Calculated properties

Compound & Symmetry & Case & experiment & Theory & Remark & Result \\
\hline
MoNbTaSi6 & P2 & - & - & GGA-PBEsol & - & density of states N(E) averaged over approximately E_F ± 0.2 eV 0.319 states/eV per atom \\
CoAu2InSb & P3m1 & - & - & r²SCAN & - & net magnetization 0.4 μB/atom \\
Al & Fmmm & - & Al (Fm-3m): volume = 16.41 Å³/atom (diffraction) & revPBE & - & volume 19 Å³ per atom \\
cubic perovskite TiSrO3 & - & 16 GPa & TiSrO3 (Pm-3m) at ambient pressure: static permittivity = 310 (293 K) & GGA-PBE & doubtful & static ε_r 155 \\
Ga2Th & I4_1/amd & - & band gap = 0 eV (Cc type, tetragonal, a metal, no gap) & HSEsol & - & calculated E_gap 0.0 eV \\
Pb3CaI8 & - & 2D sheet, +3% equibiaxial in-plane strain & - & r2SCAN+rVV10 & - & frequency of the lowest Γ-point optical mode (negative values denote imaginary frequencies) 23.25 1/cm \\
B33 ZrCu & - & (100) plane strained biaxially by +3%, remaining dimensions unchanged & - & PET-OMat-S (machine-learned potential) & - & total energy per atom referenced to zero strain 24.84 meV atom⁻¹; avg. in-plane stress (+ = tension) 7.238 GPa \\
NaLiTa2O6 & R3 & - & - & LDA & doubtful & conduction-band effective mass 0.81 m0 \\
CoFe3 & Cmmm & ε_[100] = +1.6%, uniaxial & - & MEAM (force field) & - & total energy per atom referenced to zero strain 0.918 meV atom⁻¹; σ (uniaxial, tension positive) 1.577 GPa \\
WTi & Pm-3m & (001) plane strained biaxially by +1%, remaining dimensions unchanged & - & EAM (force field) & - & frequency of the lowest Γ-point optical mode (negative values denote imaginary frequencies) 240.2 1/cm \\
SnZrO4 & C2 & (001) plane strained biaxially by +1.5%, remaining dimensions unchanged & - & r²SCAN & doubtful: a control may not isolate what it is meant to, or may not be quite as described & conduction-band effective mass 0.73 m0 \\
CuO & P4_2/mmc & - & - & GGA-PBE & - & frequency of the lowest Γ-point optical mode (negative values denote imaginary frequencies) 175.8 1/cm \\